Q: What does r2SCAN+rVV10 give for C6H6IP (P21/m) (-0.8% uniaxial strain along [010])?
A: The computed E_g (direct) is 3.119 eV.

Q: What does DD-r2SCANH give for C2N4O4S3 (No. 15) (-3% biaxial strain in the (001) plane)?
A: The computed E_g (direct) is 3.879 eV.

Q: What does DD-PBE0 give for C11H15CuCl2N2O2 (No. 1) (at 4 GPa)?
A: The computed E_g (direct) is 2.194 eV.

Q: What does evGW0@r2SCAN give for nitrogen (N) (No. 167) (at 2 GPa)?
A: The computed E_g (direct) is 13.34 eV.
Measurements on N2 (Pa-3) find an optical gap of 8.5 eV (film, 6 K, VUV absorption).

Q: What does HSE06 give for InKP2S7 (No. 5) (at 2 GPa)?
A: The computed E_g (direct) is 3.248 eV and the reciprocal of the direction-averaged inverse hole effective mass is 1.131 m_0.

Task: estimate the TM result for lutetium sulfide (Lu2S3) (No. 62) (+1% uniaxial strain along [001]).
Answer: computed E_g (direct) 0.758 eV

Task: estimate the TPSS result for wurtzite copper hydride (+2.4% biaxial strain in the (0001) plane, other dimensions held).
Answer: computed E_g (direct) 1.528 eV

Task: estimate the HSE06 result for KHSe (No. 9).
Answer: computed E_g (direct) 3.717 eV and optical transition energy (median) 8.252 eV

Task: estimate the HSE06 result for Zn2Pb4Se3Te3 (No. 12).
Answer: computed E_g (direct) 1.215 eV

Q: What does rev-vdW-DF2 give for AsOFCl2 (No. 14)?
A: The computed E_g (direct) is 2.799 eV.

Task: estimate the GW (G0W0 from PBEsol) result for C14H6Br2O2 (No. 2) (at 2 GPa).
Answer: computed E_g (direct) 2.648 eV

Task: estimate the PBEsol result for Tl2GeI4 (No. 139).
Answer: computed E_g (direct) 0.630 eV

Task: estimate the DD-PBE0 result for Cs3SO4H (No. 215).
Answer: computed E_g (direct) 5.835 eV

Task: estimate the HSE06+D3 result for C3H7NO2 (P-1) (at 2 GPa).
Answer: computed E_g (direct) 7.700 eV

Task: estimate the HSE06 result for CuYBaTe3 (No. 63).
Answer: computed E_g (direct) 1.547 eV and optical transition energy (median) 4.895 eV

Task: estimate the RS-DDH result for Mo2TiHfO10 (No. 2) (+0.8% uniaxial strain along [001]).
Answer: computed E_g (direct) 4.444 eV

Task: estimate the SCAN0 result for Pb3Zn3S2Se4 (P3m1) (on the lattice of Hg3Zn3S2Se4).
Answer: computed E_g (direct) 2.244 eV

Task: estimate the HSE06 result for Sc4In3N7 (I4/mmm) (+1% biaxial strain in the (001) plane).
Answer: computed E_g (direct) 1.689 eV

Q: What does MGGAC give for Ba4Ge3O10 (No. 139)?
A: The computed E_g (direct) is 1.706 eV.

Q: What does AK13 give for In3ZnAsTe4 (No. 1)?
A: The computed E_g (direct) is 1.502 eV.

Q: What does GW (G0W0 from PBE) give for zirconium germanate (ZrGeO4) (No. 65)?
A: The computed E_g (direct) is 2.838 eV.

Q: What does DD-r2SCANH give for 3R-gallium selenide (+0.8% uniaxial strain along [1-100])?
A: The computed E_g (direct) is 2.031 eV.
When unstrained GaSe (R3m) is measured, the band gap is 2.0 eV.

Q: What does HSE06 give for Pb2Cd2S2SeTe (No. 38)?
A: The computed E_g (direct) is 1.348 eV.

Task: estimate the HSE06+D3 result for C13H16Ru (P212121).
Answer: computed E_g (direct) 4.269 eV

Q: What does DD-r2SCANH give for AgH2OCl (No. 51) (+2% biaxial strain in the (001) plane)?
A: The computed E_g (direct) is 4.346 eV and the optical transition energy (median) is 11.91 eV.

Task: estimate the HSE06 result for BaSrTi2O6 (Pmm2).
Answer: computed E_g (direct) 3.884 eV
In the lab, BaSrTi2O6 (alloy, Pm-3m) shows a smallest direct gap of 3.96 eV (film, optical transmittance).

Q: What does HSE06 give for HfZr3S6Se2 (R-3m) (on the lattice of TiZr3S6Se2)?
A: The computed E_g (direct) is 0.696 eV.

Q: What does DD-r2SCANH+SOC give for CBr2OS (No. 14) (on the lattice of CCl2OS)?
A: The computed E_g (direct) is 4.265 eV.

Q: What does r2SCANh give for C18H10Cl2O2S2 (P-1)?
A: The computed E_g (direct) is 2.021 eV.
As measured, it has an optical gap of 2.08 eV (295 K, optical spectroscopy).

Task: estimate the HSE12 result for Pb2AuCuS2F2 (P-4m2).
Answer: computed E_g (direct) 2.542 eV

Task: estimate the HSE06+D3(BJ) result for CH4N2Se (No. 129).
Answer: computed E_g (direct) 4.778 eV

Task: estimate the evGW@r2SCAN result for Na2La2BiCl5 (I4/mmm).
Answer: computed E_g (direct) 0.546 eV